formula	symmetry	system	functional	remark	result	lab value
Hf4MoS8Te2	P3m1	-	r²SCAN+rVV10	-	elastic stiffness coefficient c33 38.98 GPa; elastic stiffness coefficient c44 11.16 GPa; Hill-averaged Poisson ratio 0.217	-
tetragonal CoNi2Li	P4/mmm, #123	-	WC	-	magnetization M 0.63 μ_B/atom	-
monoclinic HfZrSeTe5	Pm, #6	-	r²SCAN+rVV10	-	electronic density of states near the Fermi level (within about 0.2 eV) 0.230 states/eV per atom	-
tetragonal Nb3Al2	P4/mbm, #127	-	DFT (PBEsol)	-	electronic density of states near the Fermi level (within about 0.2 eV) 0.402 states/eV per atom	-
tetragonal MnNiAl2	P4/mmm, #123	-	GAM	-	lowest ω_opt(Γ) (< 0 if imaginary) 183.8 1/cm	-
tetragonal Fe2PtNiN	P4/mmm, #123	-	r2SCAN meta-GGA	-	calculated bandgap 0.00 eV	-
InGaS3	Cmc21	+1.2% biaxial strain in the (010) plane	r²SCAN+D3(BJ)	-	lattice parameter a 3.808 Å; unit cell dimension b 19.03 Å; lattice parameter c 6.227 Å; theoretical density 4.132 g/cc; mean NN distance 2.337 Å; minimum first-shell coordination distance d_min of S 2.241 Å	InGaS3 (Cmc21): a = 3.811, b = 19.06, c = 6.194 Å (on the paper's own axes)
hexagonal ordered Ta0.5Nb0.5Co2	P6_3mc, #186	-	HSE12s	-	magnetization M 1.61 μ_B/atom	-
CaYCo	Cmcm	spins ferromagnetic	r2SCAN meta-GGA	-	formation enthalpy -0.06 eV/atom	-
orthorhombic Zn5Ir6Al	Immm, #71	+2% uniaxial strain along [100]	DFT (PBEsol)	-	electronic density of states near the Fermi level (within about 0.4 eV) 0.727 states/eV per atom; total energy per atom referenced to zero strain 4.500 meV per atom; tension-positive uniaxial stress 5.398 GPa	-
WRh2Al3	P4/mmm	-	PET-OMat-S (machine-learned potential)	-	bulk modulus 189 GPa	-
C2HgN2Se2	P21/c	-	r²SCAN+D3(BJ)	doubtful	mh* (harmonic average over directions) 1.229 m₀	-
orthorhombic PtBiSe	Pmn2_1, #31	+2.25% shear strain between [001] and [100]	r2SCAN meta-GGA	-	electronic density of states near the Fermi level (within about 0.2 eV) 0.525 states/eV per atom; total energy per atom referenced to zero strain 0.980 meV per atom; σ_shear 0.584 GPa	-
tetragonal FeRh4AuGa2	P4/mmm, #123	-	PET-OMat-S (machine-learned potential)	doubtful: it relaxed to a cell whose proportions differ from the given one's by over 8%	Hill shear modulus 53.05 GPa; Hill-averaged Young's modulus 145.3 GPa; elastic stiffness coefficient c11 270.8 GPa; elastic stiffness coefficient c12 110.8 GPa; elastic stiffness coefficient c13 175.7 GPa; elastic stiffness coefficient c33 212.8 GPa	-
monoclinic MgZn3Cd2S2Se4	Cm, #8	-	r2SCAN meta-GGA	-	lattice parameter a 21.35 Å; unit cell dimension b 4.056 Å; lattice parameter c 6.683 Å; theoretical density 4.737 g/cc; mean NN distance 2.449 Å; lattice parameter β (conventional cell) 90.12 °	-
monoclinic ordered Zr0.5Ti0.5O2	P2/c, #13	-3% biaxial strain in the (010) plane	HSE06 hybrid DFT	-	calculated Eg^dir 5.117 eV	unstrained Zr0.5Ti0.5O2 (alloy, Pbcn): band gap 3.65 eV (diffuse reflectance at room temperature)
rhombohedral Sr3Bi2S6	R-3m, #166	-	MACE-MPA-0+D3(BJ) (machine-learned potential)	-	formation enthalpy -1.47 eV/atom	-
triclinic La4Ga3FeO12	P-1, #2	-	HSE06 hybrid DFT	-	elastic Debye temperature θD 514.1 K	-
orthorhombic Ag2MgI4	Cmmm, #65	-	DFT (PBEsol)	-	lowest ω_opt(Γ) (< 0 if imaginary) 12.13 1/cm	-
Na2HgSnSSe3	Cm	-	HSE06 hybrid DFT	-	calculated bandgap 1.35 eV	-
ScRuZn5	P4/mmm	+2.4% biaxial strain in the (001) plane	MN12-SX	-	calculated bandgap 0.00 eV	-
trigonal WMoSSe2Te	P3m1, #156	+1% biaxial strain in the (0001) plane	rev-vdW-DF2	-	calculated bandgap 0.00 eV	-
baddeleyite-type scandium oxyfluoride	-	+2% biaxial strain in the (001) plane, other dimensions held	DFT-LDA	doubtful	me* 2.61 m₀	-
V4RhPt	F-43m	-	HSE06 hybrid DFT	-	calculated bandgap 0.00 eV	-
monoclinic TaSn2Pt2S10	C2/m, #12	on the lattice of TaSn2Pt2Se10	rev-vdW-DF2	-	electronic density of states near the Fermi level (within about 0.4 eV) 0.290 states/eV per atom	-
tetragonal TaPt4Al5	P4/mmm, #123	-	WC	-	calculated bandgap 0.00 eV	-
orthorhombic PtCo3Si8	Cmmm, #65	-	r2SCAN meta-GGA	-	electronic density of states near the Fermi level (within about 0.4 eV) 0.256 states/eV per atom	-
TiW2Al6	C222	at 6 GPa	r2SCAN meta-GGA	-	lattice parameter a 4.817 Å; unit cell dimension b 8.317 Å; lattice parameter c 6.737 Å; theoretical density 7.105 g/cc; mean NN distance 2.598 Å; minimum first-shell coordination distance d_min of Ti 2.681 Å	-
monoclinic Mn2FeNi6	C2/m, #12	-	DFT (PBEsol)	-	volume per atom 10.7 A^3/atom	-
hexagonal Fe6GaGe	P-6m2, #187	-	WC	-	volume per atom 11.6 A^3/atom	-
Zr2PdNiSi4	Pm	-	optB88-vdW	-	electronic density of states near the Fermi level (within about 0.2 eV) 0.557 states/eV per atom	-
Cs2SnF6	Fm-3m	-	DFT (PBEsol)	-	volume per atom 21.0 A^3/atom	-